When cuprous oxide in Pn-3m, No. 224 is calculated with PBE+U, the cell volume per atom is 14.0 Å3/atom. Experiment gives it a volume of 12.97 Å³/atom (diffraction).
When ordered Zn0.75Cd0.25S0.5Se0.25Te0.25 in Cm, No. 8 (+1.5% biaxial strain in the (001) plane) is calculated with DFT (r2SCAN), the cell volume per atom is 24.3 Å3/atom.
When RuMn3S8 in R-3 is calculated with DFT (PBEsol), the cell volume per atom is 13.7 Å3/atom.
We ran DFT (PBEsol) on ordered Sc0.5Ga0.5N in Pna21, No. 33 and found that its cell volume per atom is 12.7 Å3/atom.
We ran DFT (PBEsol) on epsilon-tantalum nitride in P-62m, No. 189 (+1% biaxial strain in the (0001) plane) and found that its cell volume per atom is 11.4 Å3/atom. When unstrained TaN (P-62m) is measured, the volume is 11.34 Å³/atom (diffraction).
When ordered Ge0.5Si0.5O2 in P-3m1, No. 164 is calculated with rigid-ion Morse (force field), the cell volume per atom is 18.9 Å3/atom.
We ran DFT (PBEsol) on ordered Sn0.25Ge0.5Si0.25O2 in Cmmm, No. 65 (-1% uniaxial strain along [100]) and found that its cell volume per atom is 9.6 Å3/atom.
When Co3Cu in P-3m1, No. 164 (+0.75% biaxial strain in the (11-20) plane) is calculated with MEAM (force field), the cell volume per atom is 11.4 Å3/atom.